Simulation summary

BrCsI (Cm, #8), Cm order with 25% unlike pairs by PBEsol -> cell volume per atom 49.6 Å³ per atom
antiperovskite Ca3SnO (Pm-3m), -0.75% biaxial strain in the (110) plane by PBEsol -> cell volume per atom 21.6 Å³ per atom [expt.: unstrained Ca3SnO (Pm-3m): volume = 22.59 Å³/atom (diffraction)]
C2H6Zn (P21/c, #14), at 2 GPa by MACE-MPA-0+D3(BJ) (machine-learned potential) (remark: doubtful: it relaxed to a cell whose proportions differ from the given one's by over 8%) -> cell volume per atom 9.4 Å³ per atom
C2H9N4Te4P (Cc, #9), at 2.5 GPa by r2SCAN+D3(BJ) -> cell volume per atom 14.3 Å³ per atom
As2Cs5K (P-6m2, #187) by BEEF-vdW -> cell volume per atom 51.1 Å³ per atom
Cd2SSe3Sn (Cc, #9) by PBEsol -> cell volume per atom 27.5 Å³ per atom
Nb3Sb2 (R-3m, #166) by PBEsol -> cell volume per atom 20.8 Å³ per atom
Bi2Te3 (Fdd2, #43), +1% biaxial strain in the (100) plane by GFN1-xTB (tight binding) (remark: doubtful: it relaxed to a cell whose proportions differ from the given one's by over 8%) -> cell volume per atom 29.2 Å³ per atom [expt.: unstrained Bi2Te3 (R-3m): volume = 33.95 Å³/atom (diffraction)]
Hf2S10Sn3 (P-3m1, #164) by rev-vdW-DF2 -> cell volume per atom 22.7 Å³ per atom
Al2Ga6P5Sb3 (R3m, #160), -0.8% biaxial strain in the (11-20) plane by r2SCAN -> cell volume per atom 23.2 Å³ per atom
BaIn3Mg (I-4m2, #119), at 2 GPa by r2SCAN -> cell volume per atom 28.2 Å³ per atom
MoNiRu2 (P4/mmm, #123) by SevenNet-l3i5 (machine-learned potential) -> cell volume per atom 13.7 Å³ per atom